When Li2Ga2Se3Te in #5 (under biaxial strain of +2% in the (010) plane, other dimensions fixed) is calculated with DD-r2SCANH+SOC, the computed smallest direct gap is 3.171 eV.
We ran HSE06 on Hg4S3Se in #8 and found that its computed smallest direct gap is 0.153 eV.
We ran HSE06 on CuPN2 in I-42d (-3.6% uniaxial strain along [001], other dimensions held) and found that its computed smallest direct gap is 3.618 eV.
In the lab, AlN (F-43m) shows a smallest direct gap of 5.93 eV (film, spectroscopic ellipsometry). When rock-salt AlN (-1.5% biaxial strain parallel to (111)) is calculated with r2SCANh, the computed smallest direct gap is 7.719 eV.
We ran SCAN+rVV10 on KGaO2 in #194 (lattice parameters set to KScO2 values) and found that its computed smallest direct gap is 2.909 eV.
As measured, AgAlTe2 (I-42d) has a band gap of 2.27 eV (chalcopyrite, 300 K). We ran MS2 on AgAlTe2 in I-42d and found that its computed smallest direct gap is 1.592 eV.
When YGaAl3N5 in #44 (+1% biaxial strain parallel to (100)) is calculated with r2SCAN+D3(BJ), the computed smallest direct gap is 2.535 eV.
As measured, unstrained GaN (hexagonal, P63mc) has a band gap of 3.4 eV. When α-GaN (-1% biaxial strain parallel to (10-10)) is calculated with PBEsol+D3, the computed smallest direct gap is 2.034 eV.